Formula, Symmetry, Case, Functional, Remark, Result, experiment
orthorhombic Ca₂TiSnO₆, #25, -, rigid-ion Morse (force field), doubtful; without LO-TO splitting, highest zone-center phonon 835 cm⁻¹, -
trigonal MgCdZn₈Se₁₀, #156, +1.5% biaxial strain in the (10-10) plane, GGA-PBEsol, -, volume 23.6 Å³ per atom, -
α-Ga₂O₃, -, -1.5% uniaxial strain along [1-100], GGA-PBEsol, doubtful, hole mass (harmonic mean over directions) 1.290 m_e, -
hexagonal CoCu, #194, +1.5% biaxial strain in the (0001) plane, MACE-MPA-0 (machine-learned potential), -, volume 11.7 Å³ per atom, -
monoclinic In₂Ga₃Al₃N₈, #8, +1% uniaxial strain along [001], GGA-PBE, doubtful: the differences between the cells may be largely numerical noise or rounding, electron effective mass 0.17 electron masses, -
cubic Zn₄TeO₇, #216, -, MACE-MPA-0 (machine-learned potential), without LO-TO splitting, highest zone-center phonon 624 cm⁻¹, -
Os2Se3Te, P3m1, -, GGA-PBE, doubtful: it includes the strain energy of another functional's geometry, formation energy 0.24 eV per atom, -
tetragonal LiBiO₂, #99, "+4.5% biaxial strain in the (100) plane, other dimensions held", PBE+D3(BJ), -, mean distance to the nearest neighbour 2.082 Å; shortest distance from Li to its first shell of neighbours 2.004 Å; longest distance from Li to its first shell of neighbours 2.068 Å, -
PbGeO2, P4mm, -, LAK, doubtful: it includes the strain energy of another functional's geometry, formation energy -1.28 eV per atom, -
triclinic Zn₄SnGeSi₂N₈, #1, -, SevenNet-l3i5+D3(BJ) (machine-learned potential), -, volume 11.4 Å³ per atom, -
alpha-LiGaO2, R-3m, -, MACE-MPA-0+D3(BJ) (machine-learned potential), -, volume 8.8 Å³ per atom, LiGaO2 (Pna21): volume = 10.75 Å³/atom (diffraction)
orthorhombic Ti₂TaVSi₄, #47, -, GGA-PBEsol, -, bulk modulus 162 GPa, -
tetragonal Sr₃Ti₂ZrO₉, #123, -, revPBE+U, -, theoretical band gap 2.14 eV, -
monoclinic ScNbMo₂, #10, -, PET-MAD-S 1.6 (machine-learned potential), without LO-TO splitting, highest zone-center phonon 290 cm⁻¹, -
CuI, -, sheet, HSE, -, theoretical band gap 3.44 eV, -
rhombohedral Co₄GeSi₃, #146, at 3 GPa, PET-OMAD-S+D3(BJ) (machine-learned potential), -, volume 10.4 Å³ per atom, -
Sn, Ia-3, "+2% uniaxial strain along [001], other dimensions held", GFN1-xTB (tight binding), -, "energy relative to the unstrained cell 2.705 meV/atom; uniaxial stress, positive in tension 1.431 GPa", -
NbW, Cmmm, -, GGA-PBEsol, -, density of states within about 0.2 eV of the Fermi level 0.611 states/eV per atom; mean Fermi velocity 7.629 10⁵ m/s, -
orthorhombic W₂CoAg, #47, on the lattice of Ru2CoAg, GGA-PBE, doubtful, magnetic moment 0.05 μB per atom, -
trigonal CoCu₂Ni, #156, -, PET-OMat-S (machine-learned potential), -, volume 11.3 Å³ per atom, -
orthorhombic ZrPdSi₂, #31, +2% uniaxial strain along [001], WC, -, density of states within about 0.2 eV of the Fermi level 0.285 states/eV per atom, -
monoclinic Mn₃Fe₃Ga₂, #12, +0.8% biaxial strain in the (010) plane, optB86b-vdW, -, density of states within about 0.2 eV of the Fermi level 0.931 states/eV per atom; spin polarisation near the Fermi level 1.74 %; largest spin moment on one atom 1.903 μB, -
rhombohedral ScInO₃, #155, -, GGA-PBEsol, doubtful, hole mass (harmonic mean over directions) 1.363 m_e, -
hexagonal InN, -, -, PBE+D3(BJ), -, lowest optical phonon at the zone centre (negative if imaginary) 81.92 cm⁻¹, -
fcc Pt, -, -, GFN1-xTB (tight binding), -, elastic constant C11 194.6 GPa; elastic constant C12 193.6 GPa; elastic constant C44 -32.93 GPa, "C11 = 346.7 GPa (fcc, 298 K), C12 = 251 GPa (fcc), C44 = 76.5 GPa (single crystal, 300 K)"
tetragonal SrNi₂Ge₂, #139, -, GGA-PBE, -, lattice constant a 4.200 Å; lattice constant c 10.35 Å; density 6.372 g/cm³; mean distance to the nearest neighbour 2.568 Å; shortest distance from Sr to its first shell of neighbours 3.310 Å; longest distance from Sr to its first shell of neighbours 3.711 Å, "a = 4.181, c = 10.251 Å (powder XRD)"
Al4PSb3, Pmm2, +2% biaxial strain in the (001) plane, PBE0, -, theoretical smallest direct gap 1.976 eV, -
Ge2Si3C3Sn2, P3m1, -, RPBE, -, density of states within about 0.2 eV of the Fermi level 0.104 states/eV per atom, -
trigonal MgZnO₂, #156, +1% biaxial strain in the (0001) plane, rigid-ion Morse (force field), -, "energy relative to the unstrained cell 1.051 meV/atom; mean in-plane stress, positive in tension 1.353 GPa", -
tetragonal ZnCdAl, #99, -, GGA-PBEsol, -, density of states within about 0.2 eV of the Fermi level 0.286 states/eV per atom, -
trigonal ScLuTi₂O₆, #164, at 5 GPa, GGA-PBE, -, density of states within about 0.2 eV of the Fermi level 0.431 states/eV per atom; spin polarisation near the Fermi level 56.41 %; largest spin moment on one atom 0.534 μB, -
rhombohedral GeO₂, #155, -, GGA-PBE, -, lowest optical phonon at the zone centre (negative if imaginary) -72.29 cm⁻¹; mean electronic relative permittivity 2.476; long-wavelength refractive index (mean over directions) 1.573, GeO2 (P42/mnm): electronic permittivity = 4.4 (along c); GeO2 (amorphous): refractive index = 1.607 (at 589 nm)